First-principles data

According to r²SCAN+U+rVV10 shifted to the HSE06 gap, Cl12 Cs4 Mn3 Sn1 (Im-3m) has a static index of refraction (electronic only) of 1.85, an ion-clamped dielectric constant of 3.44, a refractive index n (λ = 589 nm) of 1.90, a constringence of 23, an absorption threshold for vertical transitions at α = 1 μm⁻¹ of 3.87 eV and a theoretical E_onset − E_g of 0.09 eV.
At the r²SCAN+U shifted to the HSE06 gap level, Cu3 Fe1 O6 (Cmmm) shows a static index of refraction (electronic only) of 3.24, an ion-clamped dielectric constant of 10.5, a refractive index n (λ = 589 nm) of 4.55, a Δn (long-wavelength limit) of 0.436, a birefringence (λ = 589 nm) of 0.678 and an absorption threshold for vertical transitions at α = 1 μm⁻¹ of 1.95 eV.
At the r²SCAN shifted to the HSE06 gap level, ordered PbZr0.4Ti0.6O3 (Pmm2) shows a static index of refraction (electronic only) of 2.33, an ion-clamped dielectric constant of 5.41, a refractive index n (λ = 589 nm) of 2.41, a Δn (long-wavelength limit) of 0.013, a birefringence (λ = 589 nm) of 0.015 and a constringence of 23. In the lab, PbZr0.4Ti0.6O3 (alloy, P4mm) shows a refractive index of 2.5 (film, at 800 nm, ellipsometry).
According to r²SCAN shifted to the HSE06 gap, F8 Mg1 Y2 (C2/m) has a static index of refraction (electronic only) of 1.48, an ion-clamped dielectric constant of 2.20, a refractive index n (λ = 589 nm) of 1.49, a Δn (long-wavelength limit) of 0.039, a birefringence (λ = 589 nm) of 0.040 and a constringence of 100.
At the r²SCAN shifted to the HSE06 gap level, CsCa(N3)3·H2O (P-1) shows a static index of refraction (electronic only) of 1.76, an ion-clamped dielectric constant of 3.09, a refractive index n (λ = 589 nm) of 1.80, a Δn (long-wavelength limit) of 0.626, a birefringence (λ = 589 nm) of 0.685 and a constringence of 27.
At the r²SCAN shifted to the HSE06 gap level, H2 Na3 Np1 O6 (Fdd2) shows a static index of refraction (electronic only) of 1.76, an ion-clamped dielectric constant of 3.10, a refractive index n (λ = 589 nm) of 1.80, a Δn (long-wavelength limit) of 0.118, a birefringence (λ = 589 nm) of 0.125 and a constringence of 26.
At the r²SCAN+rVV10 shifted to the HSE06 gap level, Cs2 Na2 Se4 Th1 (C2/m) shows a static index of refraction (electronic only) of 2.16, an ion-clamped dielectric constant of 4.65, a refractive index n (λ = 589 nm) of 2.28, a Δn (long-wavelength limit) of 0.082, a birefringence (λ = 589 nm) of 0.115 and a constringence of 12.
At the r²SCAN shifted to the HSE06 gap level, H-type lanthanum disilicate shows a static index of refraction (electronic only) of 1.79, an ion-clamped dielectric constant of 3.21, a refractive index n (λ = 589 nm) of 1.81, a Δn (long-wavelength limit) of 0.030, a birefringence (λ = 589 nm) of 0.031 and a constringence of 60. Measurements on La2Si2O7 (phase not stated) find a refractive index of 1.752 (at 589 nm, least principal value).
At the r²SCAN+U shifted to the HSE06 gap level, BaMn2TiSi2O10 (P21/m) shows a static index of refraction (electronic only) of 2.03, an ion-clamped dielectric constant of 4.11, a refractive index n (λ = 589 nm) of 2.34, a Δn (long-wavelength limit) of 0.265, a birefringence (λ = 589 nm) of 0.770 and an absorption threshold for vertical transitions at α = 1 μm⁻¹ of 2.03 eV.
At the r²SCAN+rVV10 shifted to the HSE06 gap level, Ba2 Ge1 K4 P4 (Cc) shows a static index of refraction (electronic only) of 2.56, an ion-clamped dielectric constant of 6.56, a refractive index n (λ = 589 nm) of 2.85, a Δn (long-wavelength limit) of 0.080, a birefringence (λ = 589 nm) of 0.130 and an absorption threshold for vertical transitions at α = 1 μm⁻¹ of 1.44 eV.
According to r²SCAN+rVV10 shifted to the HSE06 gap, F6 Hg2 Si1 (P-1) has a static index of refraction (electronic only) of 1.77, an ion-clamped dielectric constant of 3.15, a refractive index n (λ = 589 nm) of 1.83, a Δn (long-wavelength limit) of 0.295, a birefringence (λ = 589 nm) of 0.368 and a constringence of 19.
According to r²SCAN+rVV10 shifted to the HSE06 gap, Ra1 Se3 V1 (Cmc21) has a static index of refraction (electronic only) of 3.81, an ion-clamped dielectric constant of 14.5, a refractive index n (λ = 589 nm) of 2.96, a Δn (long-wavelength limit) of 0.657, a birefringence (λ = 589 nm) of 0.235 and an absorption threshold for vertical transitions at α = 1 μm⁻¹ of 0.55 eV.
At the r²SCAN+rVV10 shifted to the HSE06 gap level, Cs4As2O5 (Cm) shows a static index of refraction (electronic only) of 1.79, an ion-clamped dielectric constant of 3.21, a refractive index n (λ = 589 nm) of 1.83, a Δn (long-wavelength limit) of 0.067, a birefringence (λ = 589 nm) of 0.085 and a constringence of 25.
According to r²SCAN+rVV10 shifted to the HSE06 gap, Bi1 Ca1 Rb1 (P4/nmm) has a static index of refraction (electronic only) of 2.61, an ion-clamped dielectric constant of 6.81, a refractive index n (λ = 589 nm) of 3.28, a Δn (long-wavelength limit) of 0.034, a birefringence (λ = 589 nm) of 0.206 and an absorption threshold for vertical transitions at α = 1 μm⁻¹ of 1.67 eV.
At the r²SCAN+U shifted to the HSE06 gap level, CsCo(SeO4)2 (P-1) shows a static index of refraction (electronic only) of 1.81, an ion-clamped dielectric constant of 3.27, a refractive index n (λ = 589 nm) of 1.89, a Δn (long-wavelength limit) of 0.058, a birefringence (λ = 589 nm) of 0.092 and a constringence of 11.
According to r²SCAN shifted to the HSE06 gap, Cr1 F12 Rb6 (P-1) has a static index of refraction (electronic only) of 1.47, an ion-clamped dielectric constant of 2.15, a refractive index n (λ = 589 nm) of 1.49, a Δn (long-wavelength limit) of 0.084, a birefringence (λ = 589 nm) of 0.103 and an absorption threshold for vertical transitions at α = 1 μm⁻¹ of 2.94 eV.
At the r²SCAN+rVV10 shifted to the HSE06 gap level, At1 Br4 Na5 (C2/m) shows a static index of refraction (electronic only) of 1.77, an ion-clamped dielectric constant of 3.12, a refractive index n (λ = 589 nm) of 1.80, a Δn (long-wavelength limit) of 0.006, a birefringence (λ = 589 nm) of 0.008 and a constringence of 28.
At the r²SCAN shifted to the HSE06 gap level, TiRhSn (Cm) shows a static index of refraction (electronic only) of 4.71, an ion-clamped dielectric constant of 22.1, a refractive index n (λ = 589 nm) of 5.10, a Δn (long-wavelength limit) of 0.133, a birefringence (λ = 589 nm) of 1.155 and an absorption threshold for vertical transitions at α = 1 μm⁻¹ of 1.12 eV.
At the r²SCAN+rVV10 shifted to the HSE06 gap level, ordered Cs0.5Rb0.5SrBi (P4mm) shows a static index of refraction (electronic only) of 2.58, an ion-clamped dielectric constant of 6.65, a refractive index n (λ = 589 nm) of 3.30, a Δn (long-wavelength limit) of 0.014, a birefringence (λ = 589 nm) of 0.240 and an absorption threshold for vertical transitions at α = 1 μm⁻¹ of 1.66 eV.
According to r²SCAN+rVV10 shifted to the HSE06 gap, Br6 Rb1 Sn1 Tm1 (P312) has a static index of refraction (electronic only) of 1.90, an ion-clamped dielectric constant of 3.61, a refractive index n (λ = 589 nm) of 1.97, a Δn (long-wavelength limit) of 0.060, a birefringence (λ = 589 nm) of 0.075 and a constringence of 17.
According to r²SCAN+rVV10 shifted to the HSE06 gap, Ba2 Bi1 (P4/nmm) has a static index of refraction (electronic only) of 3.61, an ion-clamped dielectric constant of 13.0, a refractive index n (λ = 589 nm) of 3.48, a Δn (long-wavelength limit) of 0.056, a birefringence (λ = 589 nm) of 0.646 and an absorption threshold for vertical transitions at α = 1 μm⁻¹ of 0.67 eV.
According to r²SCAN+rVV10 shifted to the HSE06 gap, Br4 Cl2 In2 Zr1 (C2/m) has a static index of refraction (electronic only) of 2.20, an ion-clamped dielectric constant of 4.86, a refractive index n (λ = 589 nm) of 2.33, a Δn (long-wavelength limit) of 0.067, a birefringence (λ = 589 nm) of 0.100 and a constringence of 11.
At the r²SCAN+rVV10 shifted to the HSE06 gap level, C22H19CuN3O5S (P1) shows a static index of refraction (electronic only) of 1.80, an ion-clamped dielectric constant of 3.24, a refractive index n (λ = 589 nm) of 1.85, a Δn (long-wavelength limit) of 0.332, a birefringence (λ = 589 nm) of 0.384 and a constringence of 20.
At the r²SCAN+U+rVV10 shifted to the HSE06 gap level, Br8 K6 Ni1 (Fm-3m) shows a static index of refraction (electronic only) of 1.63, an ion-clamped dielectric constant of 2.65, a refractive index n (λ = 589 nm) of 1.66, a constringence of 32, an absorption threshold for vertical transitions at α = 1 μm⁻¹ of 4.29 eV and a theoretical E_onset − E_g of 0.36 eV.
According to r²SCAN+rVV10 shifted to the HSE06 gap, Cl2 Cs4 F1 H1 (P2/m) has a static index of refraction (electronic only) of 1.61, an ion-clamped dielectric constant of 2.59, a refractive index n (λ = 589 nm) of 1.63, a Δn (long-wavelength limit) of 0.008, a birefringence (λ = 589 nm) of 0.009 and a constringence of 37.
At the r²SCAN+rVV10 shifted to the HSE06 gap level, Bi2 Fr4 Hg1 (R-3m) shows a static index of refraction (electronic only) of 2.65, an ion-clamped dielectric constant of 7.02, a refractive index n (λ = 589 nm) of 3.61, a Δn (long-wavelength limit) of 0.583, a birefringence (λ = 589 nm) of 1.980 and an absorption threshold for vertical transitions at α = 1 μm⁻¹ of 1.46 eV.
According to r²SCAN+U shifted to the HSE06 gap, Cd2 Fe2 O7 (Fd-3m) has a static index of refraction (electronic only) of 3.88, an ion-clamped dielectric constant of 15.1, a refractive index n (λ = 589 nm) of 5.06, an absorption threshold for vertical transitions at α = 1 μm⁻¹ of 0.87 eV, a theoretical E_onset − E_g of 0.00 eV and an absorption threshold for vertical transitions at α = 10 μm⁻¹ of 0.94 eV.
According to r²SCAN shifted to the HSE06 gap, Cu5 O13 Tl1 V3 (P-1) has a static index of refraction (electronic only) of 2.25, an ion-clamped dielectric constant of 5.04, a refractive index n (λ = 589 nm) of 2.36, a Δn (long-wavelength limit) of 0.138, a birefringence (λ = 589 nm) of 0.147 and a constringence of 13.
According to r²SCAN+rVV10 shifted to the HSE06 gap, ordered CuBr0.5Cl1.5 (C2/m) has a static index of refraction (electronic only) of 2.09, an ion-clamped dielectric constant of 4.38, a refractive index n (λ = 589 nm) of 2.28, a Δn (long-wavelength limit) of 0.450, a birefringence (λ = 589 nm) of 0.716 and an absorption threshold for vertical transitions at α = 1 μm⁻¹ of 2.58 eV.
According to r²SCAN+rVV10 shifted to the HSE06 gap, Br6 Cu2 K2 Pd1 (C2/m) has a static index of refraction (electronic only) of 2.17, an ion-clamped dielectric constant of 4.71, a refractive index n (λ = 589 nm) of 3.23, a Δn (long-wavelength limit) of 0.494, a birefringence (λ = 589 nm) of 2.315 and an absorption threshold for vertical transitions at α = 1 μm⁻¹ of 1.84 eV.
According to r²SCAN+rVV10 shifted to the HSE06 gap, RbPb2LaCl8 (Pmmm) has a static index of refraction (electronic only) of 1.93, an ion-clamped dielectric constant of 3.73, a refractive index n (λ = 589 nm) of 1.99, a Δn (long-wavelength limit) of 0.012, a birefringence (λ = 589 nm) of 0.013 and a constringence of 25.
At the r²SCAN+U+rVV10 shifted to the HSE06 gap level, MnAl2Cl8 (C2/c) shows a static index of refraction (electronic only) of 1.69, an ion-clamped dielectric constant of 2.86, a refractive index n (λ = 589 nm) of 1.71, a Δn (long-wavelength limit) of 0.020, a birefringence (λ = 589 nm) of 0.022 and a constringence of 48.